DFT results

| Compound | Symmetry | System | measured | Functional | Remark | Result |
|---|---|---|---|---|---|---|
| In$_2$BiPo$_2$ | P-3m1, #164 | - | - | r2SCAN+rVV10 | - | bulk elastic modulus 23 GPa |
| Tl$_3$MnFeSe$_4$ | C2, #5 | - | - | DFT-r2SCAN | - | calculated density 6.76 g cm⁻³; cohesive energy of the solid 3.27 eV/atom |
| ScBeGe | P6$_3$/mmc, #194 | - | - | DFT-r2SCAN | - | calculated density 4.50 g cm⁻³; cohesive energy of the solid 4.55 eV/atom; N(E$_F$) 0.418 per eV per atom |
| Ca$_2$Pd$_3$Be | P6$_3$/mmc, #194 | - | - | DFT-r2SCAN | - | net spin moment 0.0 μ_B/atom |
| Ti$_6$ZnTe | Pm-3, #200 | - | - | DFT-r2SCAN | - | average volume per atom 17 Å3/atom |
| chalcopyrite BeSiAs$_2$ | - | - | - | DFT-HSE06 | - | calculated smallest direct gap 1.65 eV; calculated density 4.11 g cm⁻³ |
| LiRuGa2 | Fm-3m | - | - | rev-vdW-DF2 | - | net spin moment 0.0 μ_B/atom |
| GaTe$_2$Se$_4$Cl$_3$ | Cm, #8 | - | - | rev-vdW-DF2 | - | calculated density 3.38 g cm⁻³ |
| KGeO(PO4) | Pna21 | - | - | HSEsol | - | net spin moment 0.0 μ_B/atom |
| VO2 | Cmcm | - | - | r2SCAN+U | - | maximum local magnetic moment 0.95 μ_B; spontaneous magnetization 0.21 T; ferromagnetic stabilization energy relative to the lowest competing magnetic order 12 meV per magnetic atom |
| PSF$_3$ | P2$_1$/c, #14 | - | - | r2SCAN+D3 | - | calculated density 2.21 g cm⁻³ |
| hexagonal KZn4SbO7 | P63mc | - | volume = 12.50 Å³/atom (293 K, diffraction) | the RPA on the volume (on PBEsol's orbitals) | - | RPA atomic volume 12.60 Å3/atom |
| MnCm$_2$O$_4$ | I4/mmm, #139 | - | - | r2SCAN+U | - | calculated density 10.40 g cm⁻³; energy relative to competing phases 99 meV per atom |
| Cs2MnF6 | Fm-3m | - | - | DFT-r2SCAN | - | net spin moment 0.3 μ_B/atom |
| KNbWO$_6$ | P3, #143 | non-spin-polarized | - | DFT-r2SCAN | - | average volume per atom 16 Å3/atom |
| RbScSnO$_4$ | Pmn2$_1$, #31 | - | - | r2SCAN+rVV10 | - | bulk elastic modulus 75 GPa |
| Eu$_5$Nb$_4$VO$_{20}$ | I4$_1$/a, #88 | - | - | DFT-r2SCAN | the magnetic order is undecided | maximum local magnetic moment 5.97 μ_B; spontaneous magnetization 0.91 T |
| Rb$_2$NaScCl$_6$ | Fm-3m, #225 | - | - | r2SCAN+rVV10 | - | net spin moment 0.0 μ_B/atom |
| Bi2Ge3Te6 | R3m | - | - | r2SCAN+rVV10 | - | net spin moment 0.0 μ_B/atom |
| epsilon-VO(PO4) | Cc | - | VO(PO4) (Pnma): volume = 11.87 Å³/atom (diffraction) | DFT-r2SCAN | - | average volume per atom 12 Å3/atom |
| CoO$_2$H | C2/m, #12 | non-spin-polarized | CoO2H (heterogenite, R-3m): density = 4.931 g/cm³ (calculated from X-ray cell) | r2SCAN+rVV10 | - | calculated density 5.07 g cm⁻³; cohesive energy of the solid 4.54 eV/atom |
| Lu$_2$Mn$_3$Ir | P6$_3$/mmc, #194 | - | - | DFT-r2SCAN | - | average volume per atom 18 Å3/atom |
| hexagonal CsMoBr3 | P-6m2 | - | - | r2SCAN+rVV10 | - | formation energy from the elements -1.1 eV/atom |
| BaCu$_2$ThTe$_4$ | C2/m, #12 | - | - | HSEsol | - | formation energy from the elements -1.1 eV/atom |